Calculated properties

AuInCl<sub>4</sub> (space group No. 12) / PBE+D3(BJ) (remark: doubtful) / hole mass (harmonic mean over directions): 3.661 m_e
CaCl2-type CaBr<sub>2</sub> (space group No. 58), +2.4% (100) biaxial strain / DFT (PBEsol) / lowest optical phonon at the zone centre (negative if imaginary): 36.51 cm⁻¹
Ba<sub>4</sub>Co<sub>3</sub>F<sub>14</sub> (space group No. 189) / r2SCAN meta-GGA / largest spin moment on one atom: 2.730 μB
rock-salt LiH / PBE+D3 / mean electronic relative permittivity: 4.515 / long-wavelength refractive index (mean over directions): 2.125 / birefringence (extraordinary less ordinary index): 0.000; vs experimental value: electronic permittivity 3.6 (table mostly at 300 K), refractive index 1.9847 (at 589.2 nm, 298 K, prism refraction)